Calculated properties

MgZn2As2 (P-3m1), temperature: 300, bands: hse06, carriers: electrons, doping: 19 | strained cells' levels (r2SCAN, without spin-orbit coupling) | deformation potential Ξ of the conduction band: 2.7 eV
Ag3TaS4 (No. 62) | hybrid DFT (HSE06) (remark: relaxed again to a volume 9% larger than its try's, with a line 82% as strong at 397 cm⁻¹) | HSE06 frequency of the most intense IR mode: 380 cm-1
Rb2HfO3 (No. 63) | r2SCAN0 (remark: without LO-TO splitting) | highest optical phonon frequency at Γ: 746 cm-1
(NO)(B2F7) (P21), (011) surface | r2SCAN+rVV10 (remark: may be polar) | surface energy γ: 0.26 J m⁻²
rock-salt MgS (Fm-3m), temperature: 300, grain: 20 | Boltzmann equation in PET-MAD, on a structure that the potential relaxed and DFT didn't | mean LTC at 300 K (phonon Boltzmann equation, machine-learned force field): 18.01 W m-1 K-1 | largest principal value of the lattice thermal conductivity tensor at 300 K (machine learning interatomic potential, phonon BTE): 18.01 W m-1 K-1 | phonon thermal conductivity κph in the direction where it is lowest, from the Boltzmann equation with an ML potential at 300 K: 18.01 W m-1 K-1 | κL anisotropy (max/min) at 300 K from the phonon BTE with an ML potential: 1.00 | isotopically pure mean κL at 300 K (MLIP, BTE): 18.98 W m-1 K-1 | mode-averaged relative phonon linewidth ⟨Γ/ω⟩ (MLFF + BTE, 300 K): 1.30 %
Na3Li9Ag6BiSb5 (No. 115) | r2SCAN with the gap of HSE06, with independent particles | film extinction coefficient at 365 nm: 2.46 | film n at 365 nm: 3.91
AsS2 (No. 164), spin-orbit: if heavy | isotropic Eliashberg theory in r2SCAN | r2SCAN superconducting transition temperature from isotropic Eliashberg theory including any spin-orbit correction: 7.2 K
MgZn3S4 (P-43m) | r2SCAN+rVV10 | bulk modulus: 75 GPa
ZnHfN2 (No. 33) | DFT (r2SCAN) | shear modulus G: 50.7 GPa | elastic modulus (E): 137 GPa
CaV2O4 (No. 14) | r2SCAN+U | largest atomic magnetic moment: 1.50 μ_B | saturation magnetization: 0.00 T | lowest energy among non-FM spin configurations, referenced to FM: -25 meV per magnetic atom; vs observed: ordered moment = 0.97 μB (monoclinic distorted CaFe2O4-type, single crystal, for V, 6 K, single-crystal neutron diffraction)
Re8CuBe5 (P4/mmm) | DFT (r2SCAN) | heat of formation: -0.09 eV/atom
double perovskite Ca2MgIrO6 | DFT (r2SCAN) | net magnetization: 0.00 μB per atom